Formula	Space group	Case	Theory	Remark	Result	experimental value
CoPt2NiSi4	Pm	-3% biaxial strain in the (010) plane	DFT-r2SCAN	doubtful: the average over energy may be far from the value at the Fermi level itself, and can even change the other way	N(E) within ~0.2 eV of E_F 0.264 states/eV per atom	-
ZrTaSe4	-	2D form, biaxial strain ε_∥ = +3.2%	DFT (LDA)	-	N(E) within ~0.2 eV of E_F 0.434 states/eV per atom; elastic strain energy 22.36 meV atom⁻¹; average in-plane stress (tensile positive) 2.811 N/m	-
monoclinic Ge2SiN4	Pm	shear strain of +3.6% between the [001] and [010] directions	DFT-r2SCAN	-	elastic strain energy 3.792 meV atom⁻¹; shearing stress (τ) 2.894 GPa	-
Zr6GaSn	P-6m2	-1% biaxial strain in the (0001) plane	DFT-PBE	doubtful: the average over energy may be far from the value at the Fermi level itself, and can even change the other way	N(E) within ~0.2 eV of E_F 0.634 states/eV per atom	-
monoclinic YSc3InN5	Cm	under biaxial strain of +1% in the (010) plane	DFT-PBEsol	-	longest N bond length in the first coordination shell 2.473 Å; relative change in the (010) interplanar spacing -0.488 %	-
monoclinic CoPd2NiGe4	Pm	-	optB86b-vdW	doubtful: it includes the strain energy of another functional's geometry	formation energy per atom -0.33 eV atom⁻¹	-
CaMn2PAs	P3m1	at 8 GPa	DFT-PBEsol	-	V/N 16.4 Å^3/atom	-
GaFe3O6	R3	on the lattice of InFe3O6	DFT-PBEsol	-	mean nearest-neighbor separation 1.956 Å; ⟨d⟩ from the Ga site to its 6 NNs 2.048 Å	-
tetragonal SnCdSeTe	P4/mmm	-	LAK	-	N(E) within ~0.2 eV of E_F 0.152 states/eV per atom; Fermi velocity averaged over the Fermi surface 7.664 10⁵ m/s	-
9R Cu	-	-	DFT (LDA)	-	N(E) within ~0.2 eV of E_F 0.280 states/eV per atom; Fermi velocity averaged over the Fermi surface 10.72 10⁵ m/s	-
tetragonal Fe6CoPt	P4/mmm	(001) plane strained biaxially by +1%, remaining dimensions unchanged	DFT-PBEsol	-	mean nearest-neighbor separation 2.478 Å; minimum first-shell distance around Co 2.456 Å; longest Co bond length in the first coordination shell 2.456 Å	-
rhombohedral NaSbF4	R-3m	-	DFT (LDA)	-	elastic modulus C33 72.54 GPa; elastic modulus C44 26.75 GPa; Voigt-Reuss-Hill Poisson ratio ν_VRH 0.306; aggregate compressional wave velocity V_P 4.692 km s⁻¹; v_t (polycrystal) 2.479 km s⁻¹; elastic-constant Debye temperature T_D 347.6 K	-
trigonal InScAl2N4	P3m1	-	DFT-PBE	-	elastic-constant Debye temperature T_D 571.3 K	-
Sb2STe2	-	2D form, biaxial strain ε_∥ = +0.75%	r2SCAN+D3(BJ)	doubtful	EA 4.07 eV	-
WMoS2Te2	P3m1	+0.75% biaxial strain in the (0001) plane	PBE+D3(BJ)	-	relative change in the (0001) interplanar spacing -0.285 %	-
Pb8SeTe7	C2/m	+0.8% uniaxial strain along [010]	DFT-PBE	doubtful	hole conductivity effective mass (directional harmonic mean) 0.130 m_0	-
Zr4C3N	Pm-3m	-	DFT-PBEsol	-	formation energy per atom -1.24 eV atom⁻¹	-
AgAu4Al	P-6m2	on the lattice of AgAu4In	BLYP	-	theoretical band gap E_g 0.00 eV	-
NaCl-type LaTe	-	under biaxial strain of +1.5% in the (110) plane	DFT-r2SCAN	-	N(E) within ~0.2 eV of E_F 0.695 states/eV per atom; Fermi velocity averaged over the Fermi surface 6.465 10⁵ m/s; elastic strain energy 4.217 meV atom⁻¹; direction-averaged in-plane stress σ_ip (positive for tension) 1.291 GPa	-
tetragonal La2NiSiO6	P4/mmm	at 6 GPa	DFT-PBEsol	-	magnetization M 0.05 μB/atom	-
monoclinic Zn2SnGeN4	Pc	-	DFT-PBE	-	minimum first-shell distance around N 1.881 Å; longest N bond length in the first coordination shell 2.126 Å	-
tetragonal Au2MnGeS4	I-42m	-	DFT-PBEsol	-	formation energy per atom -0.16 eV atom⁻¹	-
PbSiGe2	F-43m	-	DFT-PBE	-	incompressibility 46 GPa	-
monoclinic SiO2	Cc	-	GW (G0W0@PBE)	-	theoretical smallest direct gap 8.702 eV	SiO2 (P42/mnm): optical gap = 8.75 eV (single crystal, 290 K, optical absorption threshold)
tetragonal ordered Zn0.5Hg0.5I2	P-4m2	(001) plane strained biaxially by +2.4%, remaining dimensions unchanged	PET-OMat-S+D3(BJ) (machine-learned potential)	-	elastic strain energy 5.121 meV atom⁻¹; direction-averaged in-plane stress σ_ip (positive for tension) 0.855 GPa	-
tetragonal CsGeIBr2	P4/mmm	-	DFT-PBE	-	formation energy per atom -1.11 eV atom⁻¹	-
WS2	-	2D form, biaxial strain ε_∥ = +3%	DFT-r2SCAN	-	EA 4.55 eV	-
monoclinic InGaAl2O6	Cm	-	DFT-PBE	-	minimum first-shell distance around O 1.748 Å; longest O bond length in the first coordination shell 1.969 Å	-
CaCd2P2	P-3m1	-	MACE-MPA-0 (machine-learned potential)	-	V/N 23.0 Å^3/atom	volume = 22.28 Å³/atom (diffraction)
monoclinic Pb3N2P2	Pm	-	DFT-r2SCAN	doubtful: it includes the strain energy of another functional's geometry	formation energy per atom 0.61 eV atom⁻¹	-
half-Heusler LaPtBi	-	-	RPBE	without LO-TO splitting	highest optical phonon frequency at Γ 122 cm⁻¹	-
VS2	-	sheet, +2.4% biaxial strain in its plane	DFT-HSE06	doubtful	largest single-site spin moment (m_max) 1.230 μ_B	-